Calculations on hexagonal N (nitrogen) in P6$_3$/mmc (at a pressure of 1 GPa) with HSE06+D3 yield a computed minimum direct band gap of 8.981 eV. Experiment gives N2 (Pa-3) an optical gap of 8.5 eV (film, 6 K, VUV absorption).
With PET-OMat-S+D3(BJ) (machine-learned potential), we obtain for trigonal Al$_6$As$_5$Sb in P3m1 ((0001) plane strained biaxially by -1.5%) a Tr(κ$_L$)/3 at room temperature of 22.89 W/mK, a phonon thermal conductivity perpendicular to the c-axis at room temperature of 27.16 W/mK, a lattice thermal conductivity in the c direction at room temperature of 14.36 W/mK and a mean phonon thermal conductivity κ$_{ph}$ at room temperature, excluding phonon-isotope scattering of 22.97 W/mK.
With r²SCAN+SOC, we obtain for monoclinic GaCu$_2$Ba in C2/m (remark: doubtful) a density of states N(E) averaged over approximately E$_F$ ± 0.4 eV of 0.571 states/eV per atom.
Calculations on TaNb2V2Mo in Cmmm with r2SCAN meta-GGA yield a lowest zone-centre optic mode frequency (negative when imaginary) of 48.10 cm⁻¹.
Calculations on tetragonal PdMgSrGe$_2$ in I-4m2 with PET-OMat-S (machine-learned potential) yield an isotropic shear modulus μ (Hill approximation) of 36.30 GPa, a Young's modulus (Voigt–Reuss–Hill average) of 90.96 GPa, a c$_{11}$ of 95.74 GPa, a c$_{12}$ of 34.64 GPa, a c$_{13}$ of 44.54 GPa and a c$_{33}$ of 119.3 GPa.
With DFT (PBEsol), we obtain for tetragonal VWSi$_4$ in P4/nmm a c$_{33}$ of 489.1 GPa, a c$_{44}$ of 214.2 GPa, a Poisson's ratio (Hill) of 0.176, a polycrystalline P-wave velocity of 7.674 km s⁻¹, a polycrystalline transverse sound velocity of 4.812 km s⁻¹ and a θ$_D$ from elastic constants of 671.7 K.
With DFT-LDA, we obtain for trigonal Sn$_2$Ni$_2$ScLa in P-3m1 a lowest zone-centre optic mode frequency (negative when imaginary) of 87.74 cm⁻¹.
With HISS, we obtain for Cu2ZnBr4 in P-42m a lowest zone-centre optic mode frequency (negative when imaginary) of 47.74 cm⁻¹.